First-principles data

crystal  space group  system  theory  result  measured
Co3NiSi2  Pmn21  -  DFT-r2SCAN  a 3.704 Å; b-axis length 4.864 Å; unit cell dimension c 7.001 Å  -
YCo2Ga2  Cmme  -  DFT-r2SCAN  a 5.747 Å; b-axis length 5.752 Å; unit cell dimension c 9.546 Å  -
AgCd2GaSe4  Cm  -  DFT-HSE06  a 15.50 Å; b-axis length 4.205 Å; unit cell dimension c 7.443 Å; density ρ 5.488 g cm⁻³; average nearest-neighbor distance 2.514 Å; interaxial angle β in the conventional cell 116.3 degrees  AgCd2GaSe4 (orthorhombic wurtzite superstructure): density 5.763 g/cm³ (calculated from lattice parameters)
Zr4Ag  I4/mmm  Au(Ag), 1 in 5  DFT-r2SCAN  a 3.214 Å; unit cell dimension c 21.22 Å; mean distance between the dopant and its 12 nearest neighbours 3.081 Å; atomic volume change ΔΩ/Ω0 -0.128 %  -
ordered Ta2W0.5Mo2.5  P4/mmm  -  DFT-r2SCAN  a 3.203 Å; unit cell dimension c 16.05 Å  -
YSc2InN  P2/m  -  DFT-r2SCAN  a 4.503 Å; b-axis length 4.503 Å; unit cell dimension c 4.749 Å  -
TlCu2InCl6  R-3  Ti(In), 1 in 4  DFT-r2SCAN  a 6.661 Å; unit cell dimension c 21.33 Å; mean distance between the dopant and its 6 nearest neighbours 2.448 Å; atomic volume change ΔΩ/Ω0 -1.396 %  -
NiC2N2S2  C2/m  -  r2SCAN+rVV10  a 10.39 Å; b-axis length 3.603 Å; unit cell dimension c 6.044 Å; density ρ 2.666 g cm⁻³; average nearest-neighbor distance 1.414 Å; interaxial angle β in the conventional cell 105.7 degrees  a = 10.476, b = 3.628, c = 6.165 Å (single crystal, single-crystal X-ray diffraction, on the paper's own axes)
Ti2Ag  P2/m  -  DFT-PBEsol  a 3.965 Å; b-axis length 4.134 Å; unit cell dimension c 6.322 Å; density ρ 6.873 g cm⁻³; average nearest-neighbor distance 2.807 Å; average distance from Ti to its 12 nearest neighbors 2.854 Å  -
V5Ir  Cmmm  -  DFT-r2SCAN  a 4.297 Å; b-axis length 12.52 Å; unit cell dimension c 2.955 Å; density ρ 9.342 g cm⁻³; average nearest-neighbor distance 2.540 Å; shortest interatomic distance d_min 2.524 Å  -
indium antimonide  P3m1  C(Sb), 1 in 18  DFT-r2SCAN  a 4.556 Å; unit cell dimension c 7.506 Å; mean distance between the dopant and its 4 nearest neighbours 2.253 Å; atomic volume change ΔΩ/Ω0 -4.181 %  -
AgIF6  Fm-3m  -  DFT-r2SCAN  a 8.806 Å  -
HfNb3C4  Cmmm  -  DFT-r2SCAN  a 6.395 Å; b-axis length 9.033 Å; unit cell dimension c 3.191 Å  -
Zr3TaNb2N6  P3m1  -  DFT-r2SCAN  a 3.067 Å; unit cell dimension c 16.65 Å  -
TiZrCN  R3m  Se(N), 1 in 7  DFT-r2SCAN  a 3.223 Å; unit cell dimension c 15.74 Å; mean distance between the dopant and its 6 nearest neighbours 2.497 Å; atomic volume change ΔΩ/Ω0 5.053 %  -
Mg4La2RhAg  Amm2  -  DFT-r2SCAN  a 8.238 Å; b-axis length 4.510 Å; unit cell dimension c 10.45 Å  -
MgPb4Se5  C2/m  -  DFT-r2SCAN  a 7.388 Å; b-axis length 4.257 Å; unit cell dimension c 17.78 Å  -
Fe3W  Pm-3m  -  DFT-PBEsol  a 3.570 Å; density ρ 12.82 g cm⁻³; average nearest-neighbor distance 2.524 Å; average distance from Fe to its 12 nearest neighbors 2.524 Å  -
Zr4C2AsSe  P-6m2  -  DFT-r2SCAN  a 3.482 Å; unit cell dimension c 12.56 Å; density ρ 6.832 g cm⁻³; average nearest-neighbor distance 2.458 Å; average distance from As to its 6 nearest neighbors 2.751 Å  -
Ag2HgSiS2Se2  C2  -  DFT-r2SCAN  a 13.00 Å; b-axis length 5.688 Å; unit cell dimension c 5.726 Å  -
nickel aluminate  I41/amd  Mn(Al), 1 in 8  DFT-PBEsol  a 5.710 Å; unit cell dimension c 8.081 Å; mean distance between the dopant and its 6 nearest neighbours 1.920 Å; atomic volume change ΔΩ/Ω0 0.315 %  -
BaAuZnIn  R3m  -  DFT-r2SCAN  a 4.603 Å; unit cell dimension c 18.21 Å; density ρ 7.669 g cm⁻³; average nearest-neighbor distance 2.949 Å; shortest interatomic distance d_min 2.658 Å  -
potassium astatide  Fm-3m  -  DFT-r2SCAN  a 7.277 Å  -
La2ZnCrO6  R-3  -  DFT-r2SCAN  a 5.568 Å; unit cell dimension c 13.28 Å; density ρ 6.860 g cm⁻³; average nearest-neighbor distance 2.026 Å; shortest interatomic distance d_min 1.912 Å  -